- GePbS₆Se₂Zr₂ (space group Cm, monoclinic), under biaxial strain of +1% in the (100) plane, other dimensions fixed: r2SCAN+D3(BJ) lowest optical phonon at the zone centre (negative if imaginary) 29.82 cm⁻¹
- ordered Sn₀.₅Ge₀.₅ (space group Imm2, orthorhombic), +1.12% [010]/[100] shear strain: PET-MAD-S 1.6+D3(BJ) (machine-learned potential) lowest optical phonon at the zone centre (negative if imaginary) 46.44 cm⁻¹
- InNaSe₂ (space group R-3m, rhombohedral): DFT (PBEsol) lowest optical phonon at the zone centre (negative if imaginary) 93.43 cm⁻¹, mean lattice thermal conductivity at 300 K 1.850 W/(m K), lattice thermal conductivity across the c axis at 300 K 2.260 W/(m K), lattice thermal conductivity along the c axis at 300 K 1.032 W/(m K), mean lattice thermal conductivity at 300 K with a single isotope of each element 1.859 W/(m K)
- Sn4ZrS9Te (space group P3m1): rVV10 lowest optical phonon at the zone centre (negative if imaginary) 13.46 cm⁻¹
- PbSeSnTe (space group Pmc2₁, orthorhombic): rVV10 lowest optical phonon at the zone centre (negative if imaginary) 12.06 cm⁻¹
- Ag₃Cu (space group P-6m2, hexagonal): HSE06 hybrid DFT lowest optical phonon at the zone centre (negative if imaginary) 47.93 cm⁻¹
- ordered Mg₀.₆Zn₀.₄Se (space group I-4m2, tetragonal): r2SCAN meta-GGA lowest optical phonon at the zone centre (negative if imaginary) 46.45 cm⁻¹, mean electronic relative permittivity 5.004, long-wavelength refractive index (mean over directions) 2.237
- Cu₄MgTi (space group F-43m, cubic), constrained to the MgHfCu₄ lattice: HSE06 hybrid DFT lowest optical phonon at the zone centre (negative if imaginary) 82.14 cm⁻¹
- NiSb₂ (space group Fm-3m, cubic): DFT (PBEsol) lowest optical phonon at the zone centre (negative if imaginary) 127.0 cm⁻¹
- Be2Si2PAs3 (space group C2): DFT (PBEsol) lowest optical phonon at the zone centre (negative if imaginary) 124.4 cm⁻¹
- BaLaNO (space group R3m, rhombohedral), under biaxial strain of +1.5% in the (10-10) plane, other dimensions fixed: HSE06 hybrid DFT lowest optical phonon at the zone centre (negative if imaginary) 51.20 cm⁻¹
- Fe₂Ge₂La (space group I4/mmm, tetragonal), uniaxial strain ∥ [100]: -0.8%: HSE06 hybrid DFT lowest optical phonon at the zone centre (negative if imaginary) 103.7 cm⁻¹
- Sc3In3Ga2N8 (space group P2/m), -2.4% biaxial strain in the (010) plane: DFT (PBEsol) lowest optical phonon at the zone centre (negative if imaginary) 103.0 cm⁻¹, mean electronic relative permittivity 9.339, long-wavelength refractive index (mean over directions) 3.056
- CdZn3S4 (space group R3m), at 0.5 GPa: DFT (PBEsol) lowest optical phonon at the zone centre (negative if imaginary) 40.86 cm⁻¹
- SiC (space group Imm2), at 8 GPa: r2SCAN meta-GGA lowest optical phonon at the zone centre (negative if imaginary) 322.5 cm⁻¹
- HNaS (space group I4/m, tetragonal): DFT (PBEsol) lowest optical phonon at the zone centre (negative if imaginary) 38.58 cm⁻¹, mean electronic relative permittivity 3.795, long-wavelength refractive index (mean over directions) 1.948, birefringence (extraordinary less ordinary index) -0.145
- As₂BaTi (space group P6₃/mmc, hexagonal), constrained to the BaHfAs₂ lattice: r2SCAN meta-GGA lowest optical phonon at the zone centre (negative if imaginary) 56.77 cm⁻¹
- BaRhSbO6 (space group P312): SevenNet-0+D3(BJ) (machine-learned potential) lowest optical phonon at the zone centre (negative if imaginary) 89.39 cm⁻¹
- Ag₂GeS₂Se₂Sr (space group C2, monoclinic): r2SCAN meta-GGA lowest optical phonon at the zone centre (negative if imaginary) 43.71 cm⁻¹
- ordered Cd₀.₅Zn₀.₅SiAs₂ (space group I-4, tetragonal), under biaxial strain of +2% in the (100) plane, other dimensions fixed: DFT (PBEsol) lowest optical phonon at the zone centre (negative if imaginary) 60.16 cm⁻¹
- ordered W₀.₂Mo₀.₈ (space group R-3m, rhombohedral): PET-OMat-S (machine-learned potential) lowest optical phonon at the zone centre (negative if imaginary) 167.9 cm⁻¹
- AgLu₂OP₂ (space group C2/m, monoclinic): DFT (PBEsol) lowest optical phonon at the zone centre (negative if imaginary) 70.37 cm⁻¹
- YVO4 (space group I41/amd): r2SCAN meta-GGA lowest optical phonon at the zone centre (negative if imaginary) 92.83 cm⁻¹, mean lattice thermal conductivity at 300 K 9.042 W/(m K), lattice thermal conductivity across the c axis at 300 K 7.948 W/(m K), lattice thermal conductivity along the c axis at 300 K 11.23 W/(m K), mean lattice thermal conductivity at 300 K with a single isotope of each element 9.052 W/(m K) [measured: thermal conductivity = 7 W/(m K) (single crystal, along a, undoped, approximate literature average), thermal conductivity = 8.9 W/(m K) (in the basal plane, 295 K, quasi-one-dimensional flash method), thermal conductivity = 12.1 W/(m K) (along c, 295 K, quasi-one-dimensional flash method)]
- chalcopyrite GeP₂Zn, under biaxial strain of +1% in the (110) plane, other dimensions fixed: HSE06 hybrid DFT lowest optical phonon at the zone centre (negative if imaginary) 101.2 cm⁻¹